First-principles data

Cl6InScTl2 (space group R3), +3% uniaxial strain along [1-100]; DFT (PBEsol) (remark: without LO-TO splitting); ω_max(Γ): 269 cm^-1
CrV3 (space group P4/mmm), on the lattice of Ta3Cr; optPBE-vdW (remark: doubtful; without LO-TO splitting); ω_max(Γ): 160 cm^-1
Ba4Sn3O10 (space group I4/mmm); DFT (PBEsol) (remark: without LO-TO splitting); ω_max(Γ): 679 cm^-1
Ti2N2O (space group C2/m), on the lattice of Hf2N2O; hybrid DFT (HSE06) (remark: without LO-TO splitting); ω_max(Γ): 752 cm^-1
tricalcium tungstate (Ca3WO6) (space group P2_1/c), +1.2% biaxial strain in the (100) plane; PET-OMat-S (machine-learned potential) (remark: without LO-TO splitting); ω_max(Γ): 760 cm^-1 [experimental value: unstrained Ca3WO6 (P21/c): highest zone-centre phonon 811 cm⁻¹ (powder, Raman)]
BaO4Sr (space group Cmmm), -1% biaxial strain in the (100) plane; DFT (r2SCAN) (remark: without LO-TO splitting); ω_max(Γ): 939 cm^-1
Al2Mg2S2Se3 (space group P-3m1); PET-OMAD-S+D3(BJ) (machine-learned potential) (remark: without LO-TO splitting); ω_max(Γ): 571 cm^-1
Zn4GaSn (space group Pmmm); DFT (PBEsol) (remark: without LO-TO splitting); ω_max(Γ): 174 cm^-1
CuNb2Sb3 (space group P-4m2), +0.75% uniaxial strain along [001]; DFT (r2SCAN) (remark: without LO-TO splitting); ω_max(Γ): 219 cm^-1
NaSrAs (space group F-43m); PET-MAD-S 1.6 (machine-learned potential) (remark: without LO-TO splitting); ω_max(Γ): 161 cm^-1
Ba4OS3 (space group C2/m); PET-MAD-S 1.6 (machine-learned potential) (remark: without LO-TO splitting); ω_max(Γ): 282 cm^-1
LiCu2VSe4 (space group P-42m); PET-OMAD-S (machine-learned potential) (remark: without LO-TO splitting); ω_max(Γ): 410 cm^-1